DFT results

compound, symmetry, case, theory, remark, result, experimental value
tetragonal ZnAl2Se4, "P-42m, #111", +0.75% uniaxial deformation along [110], DFT-HSE06, -, theoretical minimum direct energy gap 3.025 eV; uniaxial stress σ (positive in tension) 0.742 GPa, "ZnAl2Se4 (I-4): band gap 3.52 eV (at 13 K, by optical spectroscopy, on a single crystal)"
γ-Si3N4, Fd-3m, +5.4% shear strain between [001] and [110], optB88-vdW, -, theoretical minimum direct energy gap 2.826 eV, "unstrained Si3N4 (c (cubic), Fd-3m): band gap 4.8 eV"
rhombohedral Cs3K2AuSb2, "R-3m, #166", -, rVV10, -, theoretical minimum direct energy gap 1.249 eV, -
monoclinic SiGe, "C2/m, #12", at 2 GPa, DFT-HSE06, -, theoretical minimum direct energy gap 1.386 eV, -
orthorhombic KY2F7, "Cmmm, #65", -, DFT-PBEsol, -, theoretical minimum direct energy gap 6.639 eV, -
tetragonal CuCd2AlS4, "I-4, #82", fixed CuHg2AlS4 cell, B3PW91, -, theoretical minimum direct energy gap 2.454 eV, -
tetragonal InAl2P2N, "I-4m2, #119", -, DFT-HSE06, -, theoretical minimum direct energy gap 1.096 eV, -
monoclinic GaTe, "C2/m, #12", +4.5% uniaxial deformation along [010], DFT (LDA), -, theoretical minimum direct energy gap 0.513 eV, "unstrained GaTe (layered, C2/m): band gap 1.8 eV (0 K)"
Ca2LaTaO6, R-3, -, DFT-PBEsol, -, theoretical minimum direct energy gap 4.053 eV, -
tetragonal GeSi5, "I-4m2, #119", -0.8% uniaxial deformation along [001], DFT-HSE06, -, theoretical minimum direct energy gap 1.089 eV, -
rhombohedral CdPbF6, "R-3, #148", fixed ZnPbF6 cell, HSE12s, -, theoretical minimum direct energy gap 4.846 eV, -
ScSnSbTe4, R3m, "+2% uniaxial strain along [0001], other dimensions held", optB88-vdW, -, theoretical minimum direct energy gap 0.597 eV, -
rhombohedral La2Se3, "R-3c, #167", -, DFT-HSE06, -, theoretical minimum direct energy gap 3.209 eV, La2Se3 (I-43d): band gap 2.3 eV
rhombohedral CaYAsS, "R3m, #160", -, LDA+SOC, -, theoretical minimum direct energy gap 0.970 eV, -
AgPb2Br5, C2/c, at 1 GPa, DFT-HSE06, -, theoretical minimum direct energy gap 3.034 eV, -
trigonal BiTeF, "P3m1, #156", -0.8% uniaxial deformation along [11-20], DFT (LDA), doubtful: it relaxed to a cell whose proportions differ from the given one's by over 8%, theoretical minimum direct energy gap 1.151 eV, -